DFT results

GGA-PBEsol run on RbNaMg2P2 (P4mm), Ba substituting for Rb, 1 in 8 finished: ΔE_sub = -0.30 eV
rev-vdW-DF2 run on Sc2Se3 (R-3m), As substituting for Se (6-fold site), 1 in 21 finished: ΔE_sub = 1.79 eV
r2SCAN+D3(BJ) run on trigonal BiGeTe3 (No. 162), 2D form, 3 layers finished: calculated band gap Eg = 0.84 eV
rev-vdW-DF2 run on ScBiTe3 (R3m), sheet, 2 layers (remark: doubtful) finished: E_vac − E_CBM = 5.67 eV
HSE run on MgTi2C (R-3m), (11-20) surface, 4.6 Å film finished: vacuum work function = 3.25 eV
r²SCAN run on tetragonal AgCrPd14 (No. 123), Va_{Pd} (q = 0) defect (site 1 of 5), 32-atom cell finished: mean density of states in a window of roughly ±0.4 eV centred on EF = 1.174 states/eV per atom, DOS spin polarization near EF = 29.99 %, maximum local spin moment = 3.410 Bohr magnetons
HSE run on tetragonal FeGaZr4 (No. 124), (110) facet, 4.6 Å film (remark: doubtful: it includes the strain energy of another functional's geometry) finished: surface energy = 1.75 J m-2
r²SCAN run on tetragonal AlAsInSb (No. 115), Sb_{Al} (q = 0) defect, 32-atom cell finished: calculated occupied-unoccupied gap = 0.000 eV
r²SCAN run on triclinic B2Ga2P3Sb (No. 1), Va_{P} (q = 0) defect (site 2 of 6), 32-atom cell finished: largest displacement magnitude among host-lattice atoms = 0.358 angstrom
r²SCAN run on tetragonal Ga2PoSe4 (No. 87) finished: calculated direct gap Eg,dir = 2.044 eV
PBEsol+D3 run on AuGaTe2 (Ibam), sheet, 1 layer (remark: doubtful: it includes the strain energy of another functional's geometry) finished: enthalpy of formation = 0.14 eV atom⁻¹
r2SCAN+SOC run on tetragonal AgAl4Ga3Sr2 (No. 115), Li_{Ag} defect, 1 in 4 (remark: doubtful) finished: mean density of states in a window of roughly ±0.4 eV centred on EF = 0.247 states/eV per atom
GGA-PBEsol run on tetragonal Ga2SSi (No. 122) finished: enthalpy of formation = -0.26 eV atom⁻¹
r2SCAN+D3(BJ) run on ZrSe2 (P63mc), sheet, 2 layers (remark: doubtful) finished: E_vac − E_CBM = 5.20 eV [experiment: ZrSe2 (P-3m1): electron affinity 5.02 eV ((001) face, photoemission threshold minus known band gap)]
r²SCAN run on Pd4AuSn (C2/m), (100) surface, 16.7 Å film finished: surface energy = 1.48 J m-2
GGA-PBEsol run on monoclinic Hg2S4SeZn3 (No. 8), (010) facet, 7.9 Å film finished: surface energy = 0.35 J m-2